DFT results

formula & symmetry & case & measured & functional & remark & result \\
\hline
HfO2 & C2/m & +1.6% biaxial strain in the (100) plane & unstrained HfO2 (monoclinic, P21/c): smallest direct gap 5.61 eV (powder, 300 K, diffuse reflectance) & DFT (r2SCAN) & - & theoretical minimum vertical band gap 5.629 eV \\
MgCdTe2 & R3m & - & - & DFT (PBE) & - & a-axis length 4.635 Å; unit cell dimension c 22.64 Å; ρ 4.635 g/cc; average nearest-neighbor distance 2.827 Å \\
trigonal Se & - & under uniaxial strain of +3% in the [11-20] direction & - & PBE+D3(BJ) & - & total energy per atom referenced to zero strain 1.219 meV per atom; stress along the uniaxial loading direction (positive for tension) 0.544 GPa \\
GeBiSbS$_{4}$ & #119 & at 4 GPa & - & MACE-MPA-0 (machine-learned potential) & - & volume per atom 22.7 A^3/atom \\
Ta$_{4}$C$_{5}$ & #87 & (001) biaxial strain, ε = +1% & - & SevenNet-l3i5 (machine-learned potential) & - & total energy per atom referenced to zero strain 3.973 meV per atom; mean in-plane stress (negative in compression) 5.049 GPa \\
PtHf$_{4}$S$_{8}$TeSe & - & 2D form & - & DFT (PBE) & - & a-axis length 3.686 Å; lattice parameter b 31.14 Å; average nearest-neighbor distance 2.537 Å; z$_{max}$ − z$_{min}$ of the atomic positions 3.654 Å; min. Se–1NN distance 2.649 Å; longest Se–neighbour distance in the first coordination sphere 2.712 Å \\
Al$_{2}$ZnNiBe$_{2}$ & #6 & at 8 GPa & - & DFT (PBE) & - & longest Ni–neighbour distance in the first coordination sphere 2.591 Å; change in cell volume -7.310 % \\
Al$_{2}$Ti & #164 & - & Al2Ti (Cmmm): volume 16.09 Å³/atom (diffraction) & DFT (PBEsol) & - & volume per atom 16.3 A^3/atom \\
BiLiS$_{2}$ & #166 & - & - & PET-OMat-S (machine-learned potential) & - & volume per atom 21.7 A^3/atom \\
NiAs-type MgTe & #194 & - & MgTe (F-43m): band gap 3.6 eV & DFT (PBE) & - & theoretical bandgap energy 0.79 eV \\
TiSiC2 & P3m1 & - & - & DFT (PBEsol) & - & volume per atom 11.6 A^3/atom \\
SnIn$_{2}$HgMg$_{2}$ & #6 & - & - & MACE-MPA-0 (machine-learned potential) & - & bulk modulus B 38 GPa \\
AlGa$_{2}$In$_{3}$N$_{6}$ & #8 & - & - & DFT (PBE) & - & reciprocal of the direction-averaged inverse hole effective mass 0.242 mₑ \\
Sn$_{3}$CuAu$_{2}$ & #167 & at 1.5 GPa & - & WC & - & theoretical bandgap energy 0.00 eV \\
SnPtMgLi & #216 & - & - & DFT (PBE) & - & density of electronic states g(E) within roughly 0.2 eV on either side of the Fermi level 0.278 states/eV per atom; mean carrier speed at the Fermi energy 9.585 10⁵ m/s; arithmetic mean of the Voigt and Reuss shear moduli 42.26 GPa; Hill-averaged Young's modulus 109.4 GPa; C$_{11}$ 114.9 GPa; C$_{12}$ 75.51 GPa \\
SnGeO4 & - & sheet, +1.6% uniaxial strain along a shortest lattice vector, other dimensions held & - & DFT (PBE) & - & total energy per atom referenced to zero strain 2.500 meV per atom; uniaxial stress (tension positive) 2.006 N/m \\
GeSe & - & 2D form, in-plane uniaxial ε = +2%, ⊥ shortest lattice translation & - & DFT (PBEsol) & - & total energy per atom referenced to zero strain 0.903 meV per atom; uniaxial stress (tension positive) 0.430 N/m \\
Al$_{4}$P$_{2}$BiSb & #25 & - & - & DFT (PBEsol) & - & longest Bi–neighbour distance in the first coordination sphere 2.673 Å \\
Cu$_{5}$AgI$_{6}$ & #6 & - & - & GFN1-xTB (tight binding) & - & volume per atom 30.6 A^3/atom \\
brezinaite (Cr$_{3}$S$_{4}$) & - & - & ordered moment 2.3 μB (monoclinic, for Cr, neutron diffraction) & DFT (PBE) & not the ground state & density of electronic states g(E) within roughly 0.2 eV on either side of the Fermi level 0.389 states/eV per atom; spin polarization near E$_{F}$ 11.95 %; maximum atom-resolved spin moment 2.908 Bohr magnetons \\
Sr4HgCdGe2 & R-3m & - & - & DFT (PBEsol) & - & theoretical bandgap energy 0.00 eV \\
CoPdGeSi & #6 & - & - & DFT (PBEsol) & - & E$_{f}$ -0.52 eV/atom \\
GeSi$_{5}$ & #119 & (110)-plane biaxial strain: -1.5%, cell clamped out of plane & - & PET-MAD-S 1.6 (machine-learned potential) & without LO-TO splitting & maximum zone-center phonon frequency (no LO-TO splitting) 517 cm-1 \\
PtAs$_{2}$ & #58 & - & PtAs2 (cubic pyrite, Pa-3): bulk modulus 224 GPa (powder, synchrotron X-ray diffraction in diamond anvil cell) & DFT (PBE) & - & bulk modulus B 128 GPa \\